Simulation summary

A neutral C monovacancy in β-RbCO2 (supercell of 32 atoms) was studied in r²SCAN, where its calculated widest gap near the Fermi level equals 2.357 eV and its calculated gap between filled and empty levels equals 2.357 eV.

A neutral Al-on-P antisite defect (site 3 of 8) in ordered Ga0.125Al0.875P (P3m1) (supercell of 48 atoms) was studied in HSE (remark: doubtful: the moment doesn't fit the electron count, so bands are partly filled on this k-mesh), where its calculated widest gap near the Fermi level equals 0.765 eV, its calculated gap between filled and empty levels equals 0.000 eV, its net spin moment of the cell equals 1 μB and its largest spin moment on one atom equals 0.099 μB.

Sn on the As site in Ga4P2AsSb (P2221) (substituted fraction x = 1/4) was studied in DD-r²SCANH (remark: doubtful), where its calculated widest gap near the Fermi level equals 0.564 eV, its net spin moment of the cell equals 0.000 μB and its largest spin moment on one atom equals 0.000 μB.

Ge substituting for As (site 5 of 6) in In3Ga4PAs6 (Cm) (8.33% Ge) was studied in TASK, where its calculated widest gap near the Fermi level equals 0.720 eV and its calculated gap between filled and empty levels equals 0.000 eV.

Within HSE06+D3(BJ), I on the S site (site 4 of 4) in bismuth disulfide (C2/m) (substituted fraction x = 1/24) is found to have a calculated widest gap near the Fermi level of 1.346 eV, a calculated gap between filled and empty levels of 1.346 eV, a net spin moment of the cell of 1 μB and a largest spin moment on one atom of 0.380 μB. In the lab, undoped BiS2 (C2/m) shows an optical gap of 1.1 eV (at an unstated temperature, by UV-Vis-NIR spectroscopy).

A neutral Na-on-Bi antisite defect (11-fold site) in ordered Cs0.5Na2.5Bi (P3m1) (supercell of 32 atoms) was studied in HSE (remark: doubtful), where its calculated widest gap near the Fermi level equals 0.234 eV.

Bi on the S site (site 2 of 3) in La3CuSiS7 (P63) (substituted fraction x = 1/14) was studied in GGA-PBEsol, where its calculated widest gap near the Fermi level equals 0.822 eV and its calculated gap between filled and empty levels equals 0.000 eV.

Within DD-PBE0, WMo3SSe7 (Pm) is found to have a calculated widest gap near the Fermi level of 1.291 eV and a calculated gap between filled and empty levels of 1.291 eV.

Cs3RbCu2P2 (Pm) was studied in HISS, where its calculated widest gap near the Fermi level equals 1.711 eV and its calculated gap between filled and empty levels equals 1.711 eV.

VSbO5 (C2/c) was studied in HSE, where its calculated widest gap near the Fermi level equals 3.492 eV and its calculated gap between filled and empty levels equals 3.492 eV.

A neutral Se monovacancy in Hf2ZrS3Se3 (P31m) (supercell of 27 atoms) was studied in HSE06+D3(BJ), where its calculated widest gap near the Fermi level equals 1.592 eV and its calculated gap between filled and empty levels equals 0.000 eV.

Within HISS, KCr3O8 (P-1) is found to have a calculated widest gap near the Fermi level of 3.753 eV, a calculated gap between filled and empty levels of 3.753 eV and a largest spin moment on one atom of 2.559 μB.

Within revM11, P substituting for O in CaSc2O4 (I41/amd) (1 in 16) is found to have a calculated widest gap near the Fermi level of 3.315 eV, a calculated gap between filled and empty levels of 0.000 eV, a net spin moment of the cell of 1 μB and a largest spin moment on one atom of 0.374 μB.

Within HSE, AgCrTiS4 (P2) is found to have a calculated widest gap near the Fermi level of 1.068 eV, a calculated gap between filled and empty levels of 1.068 eV and a largest spin moment on one atom of 2.934 μB.

Within DSH, S on the Se site (site 4 of 8) in Cd4HgZn3Se8 (P3m1) (substituted fraction x = 1/24) is found to have a calculated widest gap near the Fermi level of 1.501 eV and a calculated gap between filled and empty levels of 1.501 eV.

A neutral W monovacancy (8-fold site) in W6PCl17 (Imm2) (supercell of 24 atoms) was studied in HISS, where its calculated widest gap near the Fermi level equals 0.686 eV, its calculated gap between filled and empty levels equals 0.686 eV, its net spin moment of the cell equals 0.000 μB and its largest spin moment on one atom equals 0.690 μB.